Q: What does PET-OMAD-S (machine-learned potential) give for La2PtAgGe2 in P-6m2?
A: The bulk modulus is 79 GPa.

Task: estimate the PBE result for cubic perovskite barium stannate.
Answer: bulk modulus 119 GPa
Experimentally, it has a bulk modulus of 146 GPa (cubic, ceramic).

Q: What does PET-OMat-S (machine-learned potential) give for cadmium sulfide (CdS) in P63mc?
A: The bulk modulus is 54 GPa.
In the lab, CdS (greenockite, P63mc) shows a bulk modulus of 60.7 GPa (single crystal, 298 K, adiabatic, constant electric field).

Q: What does PBEsol give for fluorite-type lanthanum dihydride in Fm-3m?
A: The bulk modulus is 67 GPa.
In the lab, it shows a bulk modulus of 66.7 GPa (at room temperature, by high-pressure x-ray diffraction).